| Crystal | Space group | System | Method | Calculated VBM–CBM gap [eV] | experiment |
|---|---|---|---|---|---|
| GaAl₂N₃ | Imm2 | ε_[001] = +1.5%, uniaxial | DFT-r2SCAN | 3.75 | GaAl2N3 (alloy, P63mc): band gap = 4.87 eV (film, optical transmittance and reflectance) |